First-principles data

With HISS+SOC, we obtain for CuHg₂GaSe₄ (copper mercury gallium selenide) (I-42m, no. 121) an effective mass of electrons of 0.08 m0.
With HSE06, we obtain for C₃Si₇ (I-4m2, no. 119) a theoretical E_gap of 0.00 eV.
Calculations on epsilon-Ag₃Sn (-0.75% [010] uniaxial strain) with PET-MAD-S 1.6 (machine-learned potential) yield a cell volume per atom of 18.8 Å³ per atom. Measurements on unstrained Ag3Sn (Pmmn) find a volume of 18.49 Å³/atom (diffraction).
Calculations on Ba2NF (R-3m) (+1.6% biaxial strain in the (0001) plane) with BLYP yield a cell volume per atom of 24.9 Å³ per atom.
With PET-MAD-S 1.6 (machine-learned potential), we obtain for Rb₂SeF₆ (Fm-3m, no. 225) a cell volume per atom of 17.3 Å³ per atom.
Calculations on LaYAuPd intermetallic (F-43m, no. 216) with vdW-DF-C09 yield a D(E) averaged from about 0.2 eV below to about 0.2 eV above EF of 0.821 states/eV per atom and a mean Fermi velocity ⟨vF⟩ of 4.460 10⁵ m/s.
Calculations on Al₂ZrN₂ (aluminum zirconium nitride) (R-3m, no. 166) with rVV10 yield a softest optical mode frequency at q = 0 (negative if unstable) of 160.1 cm⁻¹.
With MS-B86bl, we obtain for Ca₃Zn₂Ga intermetallic (P4/mmm, no. 123) a formation energy of -0.25 eV atom⁻¹.
With r2SCAN+rVV10, we obtain for CaCoOS (Cmc2₁, no. 36) a largest local magnetic moment (spin contribution) of 2.240 μ_B. In the lab, CaCoOS (P63mc) shows an ordered moment of 2.72 μB (for Co, 8 K, neutron powder diffraction).
Calculations on Ga₇P₂As₂Sb₃ (I-4m2, no. 119) with PET-MAD-S 1.6 (machine-learned potential) yield an elastic modulus C44 of 48.67 GPa, a Hill-averaged Poisson ratio of 0.239, a Vickers hardness predicted by an empirical model of 5.757 GPa, a longitudinal wave velocity of the polycrystalline aggregate of 4.641 km s⁻¹, a transverse acoustic velocity vT in polycrystalline form of 2.719 km s⁻¹ and a Debye temperature ΘD from the average sound velocity of 309.0 K.
Calculations on Ga₂Al₂N₃P (Cmm2, no. 35) with revTPSS yield a theoretical minimum direct energy gap of 0.185 eV.
Calculations on Al₄PAs₃ (Amm2, no. 38) with LDA yield an effective mass of electrons of 0.36 m0.